Calculated properties

formula; symmetry; case; measured; functional; result
ZnAg2SiTe4; I-42m; -; -; r2SCAN+rVV10; r2SCAN-BTE phonon thermal conductivity at 300 K, maximised over all directions 1.38 W/(m·K)
InMg2AgSe4; Cm; -; -; r2SCAN; r2SCAN-BTE phonon thermal conductivity at 300 K, maximised over all directions 1.69 W/(m·K)
2H-molybdenum(IV) selenide; -; temperature: 300; thermal conductivity = 30 W/(m K) (in the basal plane, 295 K, frequency-domain magneto-optical Kerr effect); r2SCAN+rVV10; "r2SCAN-BTE phonon thermal conductivity at 300 K, maximised over all directions 49.11 W/(m·K); mean κ_lat at 300 K with no phonon–isotope scattering (r2SCAN phonon BTE) 37.10 W/(m·K); 4-phonon to total scattering rate ratio for heat-carrying modes (phonon BTE, r2SCAN, 300 K) 2.0 %; κ-weighted median phonon MFP (r2SCAN, BTE, 300 K) 121.5 nm; lattice thermal conductivity κ_a at 300 K from r2SCAN BTE calculations 49.11 W/(m·K); component of the lattice thermal conductivity tensor along b at 300 K (DFT-r2SCAN, BTE) 49.11 W/(m·K)"
ZnMgTeSe; R3m; -; -; r2SCAN+rVV10; r2SCAN-BTE phonon thermal conductivity at 300 K, maximised over all directions 7.67 W/(m·K)
GaInAsP; R3m; -; -; r2SCAN+rVV10; "r2SCAN-BTE phonon thermal conductivity at 300 K, maximised over all directions 22.57 W/(m·K); gain in phonon thermal conductivity at 300 K on removing isotope scattering (r2SCAN with a dispersion correction) 0.82 %"
trigonal Te; P3121; -; -; r2SCAN+rVV10; r2SCAN-BTE phonon thermal conductivity at 300 K, maximised over all directions 2.50 W/(m·K)
InS (indium(II) sulfide); P63/mmc; temperature: 300, grain: 20; -; r2SCAN+rVV10; "r2SCAN-BTE phonon thermal conductivity at 300 K, maximised over all directions 15.42 W/(m·K); mean κ_lat at 300 K with no phonon–isotope scattering (r2SCAN phonon BTE) 11.08 W/(m·K); 4-phonon to total scattering rate ratio for heat-carrying modes (phonon BTE, r2SCAN, 300 K) 16.8 %; κ-weighted median phonon MFP (r2SCAN, BTE, 300 K) 80.4 nm; lattice thermal conductivity κ_a at 300 K from r2SCAN BTE calculations 15.42 W/(m·K); component of the lattice thermal conductivity tensor along b at 300 K (DFT-r2SCAN, BTE) 15.42 W/(m·K)"
M'-lutetium orthotantalate; P2/c; -; -; r2SCAN; r2SCAN-BTE phonon thermal conductivity at 300 K, maximised over all directions 6.12 W/(m·K)